## AgTe6Ti3 [P-31m, trigonal]
r2SCAN meta-GGA results
computed Eg: 0.0 eV

## Cl16IrMn15O48 [Pm, monoclinic]
HSE06+D3 results
total magnetic moment per atom: 0.0 μB/atom

## BaAg2SiSe4 [I222]
r²SCAN+rVV10 results
crystal density: 5.61 g/cm³
E_compound − E_competing phases: -13 meV/atom
E_coh per atom: 3.94 eV per atom
experiment: BaAg2SiSe4 (tetragonal, I-42m): density 5.631 g/cm³ (calculated from X-ray cell)

## Cd2Be3Se4S [P1], (1-10) surface
r²SCAN+rVV10 results
specific surface energy: 0.6 J/m^2

## Cs4Rb2MgV2O8Te [P-3m1]
an optimally tuned hybrid (PBE-based, with a spin-orbit correction) results
computed lowest direct band gap minus fundamental band gap from the optimally tuned hybrid: 0.18 eV

## Pt17Te31 [P3m1]
r²SCAN+rVV10 results
volume per atom: 24 Å3/atom

## GeTe5Zn4 [P3m1, trigonal]
DD-RSH-CAM with spin-orbit coupling results
computed DD-RSH-CAM minimum direct gap minus fundamental gap: 0.28 eV

## CoFeSc [Imma, orthorhombic]
r2SCAN meta-GGA results
volume per atom: 14 Å3/atom

## AlLaO6SrV [I-4, tetragonal]
r²SCAN+U results
crystal density: 5.94 g/cm³

## Mg2ZnBeTe4 [Pc]
HSE06 with spin-orbit coupling where it matters, at 300 K results
density of states effective mass of holes calculated with the HSE06 hybrid functional: 0.82 m_0

## Fe3Co2B3 [I-42m]
r2SCAN meta-GGA results
enthalpy of formation: -0.2 eV per atom

## C2TiZr [R-3m, rhombohedral]
r2SCAN meta-GGA results
enthalpy of formation: -0.9 eV per atom

## Pt2SbTe3 [C2/m, monoclinic]
r2SCAN meta-GGA results
enthalpy of formation: -0.4 eV per atom

## Al3CuLa4O12 [P-1, triclinic]
HSE06 hybrid DFT results
computed Eg: 2.7 eV

## C5Mo3Zr2 [P-6m2, hexagonal]
DFT-LDA results
volume per atom: 11 Å3/atom

## GeNi6Pt [P4/mmm, tetragonal]
r2SCAN meta-GGA results
crystal density: 11.22 g/cm³
E_compound − E_competing phases: 49 meV/atom
E_coh per atom: 4.78 eV per atom
DOS at the Fermi level: 1.34 per eV per atom

## CdInPTe [R3m, rhombohedral]
r²SCAN+rVV10 results
total magnetic moment per atom: 0.0 μB/atom

## Nb4MnAlSi2 [I4/mcm], compare: mixture
PBEsol against the same mixture relaxed again results
PBEsol decomposition energy ΔE_decomp (compound minus competing-phase mixture): 79 meV/atom

## Tm2O3 (thulium oxide) [Ia-3, cubic]
HSE06 hybrid DFT results
remark: 4f levels left out
computed Eg^dir: 5.65 eV
experiment: band gap 5.4 eV (optical edge)

## Sb3Sc6Se6Tl2 [P-31m, trigonal]
r2SCAN meta-GGA results
crystal density: 5.44 g/cm³
E_coh per atom: 4.40 eV per atom
DOS at the Fermi level: 0.11 per eV per atom

## VSbO5 [P21/m]
HSE06 hybrid DFT results
computed Eg: 3.7 eV

## O6Tl2W [P321, trigonal]
DD-r²SCANH with spin-orbit coupling results
difference between the lowest direct and fundamental band gaps (E_dir − Eg) in DD-r2SCANH: 0.00 eV

## CdP2 (cadmium diphosphide) [P41212, tetragonal], (001) surface plane
band alignment in G0W0 (on r²SCAN's bands) results
E_vac − E_VBM at the G0W0 level: 5.44 eV
EA (G0W0, most stable surface): 3.24 eV

## alpha-sodium aluminate
an optimally tuned hybrid (PBE-based) results
computed lowest direct band gap minus fundamental band gap from the optimally tuned hybrid: 0.00 eV
short-range HFX fraction αSR (tuned): 35.4 %
second central moment of the Wannier function used in the tuning procedure: 0.87 Å²

## Cu2KLiO12Si4 [C2/m, monoclinic]
r²SCAN+U results
bulk modulus K: 69 GPa

## angelellite (As2Fe4O11) [P-1, triclinic]
HSE06 hybrid DFT results
computed Eg: 3.4 eV

## C2Ta3 [P63/mmc, hexagonal], rich: C
r2SCAN meta-GGA results
E_surf for the lowest-energy termination of the most easily formed face in the C-rich limit: 2.86 J/m^2
work function of the most stable termination of the lowest-energy surface in the C-rich limit: 4.92 eV

## K2Mg6NaO12RbSn2 [Cmcm, orthorhombic]
r²SCAN+rVV10 results
crystal density: 4.53 g/cm³
E_compound − E_competing phases: 59 meV/atom
E_coh per atom: 4.72 eV per atom

## KO21SV5Zn5 [P1, triclinic]
r²SCANh results
total magnetic moment per atom: 0.0 μB/atom

## wollastonite-2M (calcium metasilicate)
r2SCAN meta-GGA results
depth of the hole polaron level: 2.63 eV
self-trapped hole (STH) binding energy: 1.19 eV

## AgLu5O18Y6 [Cm, monoclinic]
r2SCAN meta-GGA results
crystal density: 6.98 g/cm³
E_compound − E_competing phases: 69 meV/atom
E_coh per atom: 6.84 eV per atom

## Cu3Hf5In3Pt2Sn2 [Cm, monoclinic]
r²SCAN+rVV10 results
shear modulus μ: 72 GPa
Young modulus: 182 GPa